Computed values

Within hybrid DFT (HSE06), germanium monoxide in P2₁2₁2₁, no. 19 is found to have a computed minimum vertical gap between the valence and conduction bands of 1.49 eV.
Within DFT (r2SCAN), the (121) surface plane of YRuO₃ in Pnma, no. 62 is found to have an E_ads(H) on an anion of -0.70 eV.
Within hybrid DFT (HSE06), Ca₂PtO₄ in P-62m, no. 189 is found to have a computed minimum vertical gap between the valence and conduction bands of 3.07 eV, a crystal density of 6.64 g/cm^3 and a ΔE vs. competing phases of 57 meV/atom.
Within HSEsol, potassium thioantimonate in I-43m, no. 217 (without spin polarization) is found to have a computed minimum vertical gap between the valence and conduction bands of 3.54 eV and a crystal density of 2.69 g/cm^3.
Within DFT (r2SCAN), Sr3Ag2 in R-3 is found to have an incompressibility of 22 GPa.
Within DFT (r2SCAN), interstitial He in MgAl6O10 in Cm is found to have a binding energy of a single interstitial He atom of -1.24 eV, a change in cell volume induced by one extra helium atom of 3.7 Å³ and a Δμ_tot of the cell upon incorporation of a single He atom of 0.00 Bohr magnetons.
SrGe(PO₄)₂ in C2/m, no. 12 was studied in hybrid DFT (HSE06), where its computed bandgap energy equals 6.5 eV.
The (100) surface plane of CaNiGe₂ in Cmcm, no. 63 (without spin polarization) was studied in DFT (r2SCAN), where its work function equals 3.8 eV.
The (110) surface of MnCo3 in Fm-3m was studied in DFT (r2SCAN), where its work function equals 4.9 eV.
NaFe₆Ge₆ in P6/mmm, no. 191 was studied in DFT (r2SCAN), where its computed bandgap energy equals 0.0 eV.
The (10-14) surface of CoCu in R-3m was studied in DFT (r2SCAN), where its work function equals 5.0 eV.
When ZnO (P63mc) is measured, the volume is 11.90 Å³/atom (293 K, diffraction). Within DFT (r2SCAN), B4 zinc oxide is found to have an average volume per atom of 12 Å^3/atom.
Within r2SCAN+rVV10, LiI·H2O in Pmma is found to have a computed bandgap energy of 4.2 eV.
BaCr₂O₄ in Pmmn, no. 59 was studied in DFT (r2SCAN), where its elastic shear modulus equals 50 GPa and its tensile modulus equals 134 GPa.
GdBiSe₃ in R3m, no. 160 was studied in r2SCAN+rVV10, where its crystal density equals 6.91 g/cm^3, its ΔE vs. competing phases equals 53 meV/atom and its cohesive energy equals 4.22 eV atom⁻¹.
LuTiSb in I4/mmm, no. 139 was studied in DFT (r2SCAN), where its crystal density equals 8.43 g/cm^3, its ΔE vs. competing phases equals 16 meV/atom, its cohesive energy equals 4.64 eV atom⁻¹ and its total density of states (TDOS) at EF equals 0.57 per eV per atom.